HSE06 predicts that ordered Zr<sub>0.5</sub>Ti<sub>0.5</sub>O<sub>2</sub> (I-4m2, #119) (+0.8% biaxial strain in the (001) plane) has a calculated min. direct gap of 3.852 eV. In the lab, unstrained Zr0.5Ti0.5O2 (alloy, Pbcn) shows a band gap of 3.65 eV (diffuse reflectance at room temperature).

PET-MAD-S 1.6 (machine-learned potential) gives CCdSc<sub>3</sub> (Pm-3m, #221) (remark: without LO-TO splitting) a highest optical phonon frequency at Γ of 461 cm-1.

PBEsol predicts that a free-standing 2D crystal of Sb<sub>2</sub>SeTe<sub>2</sub> has an ionization potential (IP) of 4.94 eV.

CHGNet 0.3.0 (machine-learned potential) predicts that Fe<sub>3</sub>NiO<sub>6</sub> (R3, #146) (remark: without LO-TO splitting) has a highest optical phonon frequency at Γ of 460 cm-1.

PBEsol predicts that C<sub>2</sub>MnO<sub>6</sub>Zn (R-3, #148) has an incompressibility of 121 GPa.

r2SCAN predicts that Rb<sub>3</sub>Sr (Pm-3m, #221) has an enthalpy of formation of 0.13 eV atom⁻¹.

PBE gives HfN<sub>3</sub>Zr<sub>2</sub> (P-3m1, #164) a volume of 12.0 Å³ per atom.

revPBE predicts that GaVGe2 (R3m) has a volume of 17.6 Å³ per atom.